DFT results

Ba3CdF8 (barium cadmium fluoride) in Pm, +2.4% uniaxial strain along [100] / PBE / theoretical energy band gap 4.32 eV
TaNb3P4 in P1, Cm order / PBEsol / theoretical energy band gap 0.00 eV
Cu2GaAlO4 in P-6m2 / PBE / theoretical energy band gap 1.09 eV; vs lab value: CuAl0.5Ga0.5O2 (alloy, R-3m): band gap = 2.84 eV (optical absorption)
Mg2TiGeO6 in R3, +1% uniaxial strain along [0001] / HSE06 / theoretical energy band gap 5.07 eV
TiO2 in P3221, -0.8% biaxial strain in the (0001) plane / PBE0 / theoretical energy band gap 5.65 eV; vs lab value: unstrained TiO2 (phase not stated): band gap = 3.0 eV (bulk)
Mg3ZnO4 (magnesium zinc oxide) in Pm-3m / GW (G₀W₀@PBE) / theoretical energy band gap 4.22 eV
BSbO4 in P6_422 / HSEsol / theoretical energy band gap 3.70 eV
sellaite (MgF2) / GW (G₀W₀@PBE) / theoretical energy band gap 11.50 eV; vs lab value: band gap = 12.0 eV
CoNi2Si6 (cobalt nickel silicide) in I4/mmm / WC+SOC / theoretical energy band gap 0.00 eV
antiperovskite Ca3PbO / HSE03 / theoretical energy band gap 0.24 eV
WS3 (tungsten sulfide) in P4/nmm, at 4 GPa / GFN1-xTB (tight binding) / theoretical energy band gap 0.00 eV
RhCoAs (rhodium cobalt arsenide) in Pnma, +3.6% uniaxial strain along [010] / PBEsol / theoretical energy band gap 0.00 eV
LaLuTa2O8 (lanthanum lutetium tantalum oxide) in C2 / HSE06@PBE / theoretical energy band gap 5.86 eV
h-BN / GW (G₀W₀@PBE) / theoretical energy band gap 4.87 eV; vs lab value: band gap = 6.4 eV (hexagonal, approximate)
Ba2SnTiO6 (barium tin titanium oxide) in P4mm, +3% shear strain between [001] and [100] / LDA / theoretical energy band gap 2.41 eV
SnSb2Te4, sheet / HSE06@PBE / theoretical energy band gap 0.72 eV
In3As2Sb in P1, +0.75% biaxial strain in the (010) plane / r2SCAN+D4 / theoretical energy band gap 0.00 eV
W3MoO12 (tungsten molybdenum oxide) in Amm2 / HSE06@PBE (remark: doubtful: the step to a band edge, which was taken from another method's bands, may not hold here) / theoretical energy band gap 1.88 eV
Pb2SeTe in R-3m, +1% biaxial strain in the (0001) plane, other dimensions held / PBEsol0 / theoretical energy band gap 1.58 eV; vs lab value: unstrained PbSe0.5Te0.5 (alloy, Fm-3m): band gap = 0.3 eV (300 K, optical gap)
Sc2O3 (scandium oxide) in P-3m1 / HSE03 / theoretical energy band gap 4.85 eV; vs lab value: Sc2O3 (cubic, Ia-3): band gap = 6.0 eV
RbTlMg2F6 (rubidium thallium magnesium fluoride) in P4/mmm, on the lattice of RbKMg2F6 / PBE0@PBE / theoretical energy band gap 6.58 eV
AgAlSSe in R3m / HSE06 / theoretical energy band gap 0.47 eV
Na2In2GeS6 in Cc, +0.75% uniaxial strain along [100] / HSE06@PBE / theoretical energy band gap 3.23 eV; vs lab value: unstrained Na2In2GeS6 (Cc): band gap = 3.17 eV (powder, 298 K, UV-vis diffuse reflectance)
Bi8Te9 (bismuth telluride) in R-3m, on the lattice of Sb8Te9 / PBE+D3(BJ) / theoretical energy band gap 0.00 eV
MoSSe in P-6m2 / GW (G₀W₀@PBE) / theoretical energy band gap 1.12 eV; vs lab value: MoSSe (P3m1): optical gap = 1.78 eV (film, 1 layer, 0 K, photoluminescence of the neutral exciton)
InGaP2 in P3m1, +1.2% biaxial strain in the (0001) plane / HSE06@PBE / theoretical energy band gap 1.27 eV; vs lab value: unstrained Ga0.5In0.5P (alloy, F-43m): band gap = 1.98 eV
cubic ZnSe / HSE06@PBE / theoretical energy band gap 2.12 eV; vs lab value: band gap = 2.7 eV (bulk)
InGa2BN4 in Cm, at 5 GPa / HSE06@PBE / theoretical energy band gap 2.38 eV
SnSi4 (tin silicide) in C2/m / PBE / theoretical energy band gap 0.00 eV
HfSnO4 (hafnium tin oxide) in F-43m / GW (G₀W₀@LDA) / theoretical energy band gap 6.31 eV
YSc2AlN4 (yttrium scandium aluminum nitride) in R3m / PBE / theoretical energy band gap 0.25 eV
HfTe5 (hafnium telluride) in Cmcm, +2% biaxial strain in the (010) plane / HSEsol (remark: doubtful: the step to a band edge, which was taken from another method's bands, may not hold here) / theoretical energy band gap 0.00 eV; vs lab value: unstrained HfTe5 (Cmcm): band gap = 0.01 eV (single crystal, 4.2 K, magneto-infrared Landau level spectroscopy)